Simulation summary

Within PET-OMAD-S (machine-learned potential), sulvanite-type Cu$_{3}$NbSe$_{4}$ is found to have a G$_{VRH}$ of 22.09 GPa, an E$_{Hill}$ of 55.29 GPa, a C$_{11}$ of 77.43 GPa, a C$_{12}$ of 16.88 GPa, a C$_{44}$ of 17.85 GPa and a Hill-averaged Poisson ratio of 0.251.

wurtzite InSb (Cmc2₁ starting structure) was studied in PBEsol, where its G$_{VRH}$ equals 20.06 GPa, its E$_{Hill}$ equals 52.05 GPa, its energy difference ΔE with respect to the zincblende phase equals 11.64 meV atom⁻¹, its Hill-averaged Poisson ratio equals 0.297, its estimated Vickers hardness (empirical correlation) equals 3.029 GPa and its polycrystalline longitudinal elastic wave velocity v$_{l}$ equals 3.503 km/s. Experiment gives InSb (F-43m) a shear modulus of 22.1 GPa (isotropic average of measured elastic constants) and a longitudinal speed of sound of 3.59 km/s (293 K). Experiment gives InSb (sphalerite, F-43m) a Poisson's ratio of 0.27 and a Knoop hardness of 2.2 GPa (25 g load). Experiment gives InSb (zincblende, F-43m) a Young's modulus of 61.9 GPa (isotropic polycrystal average).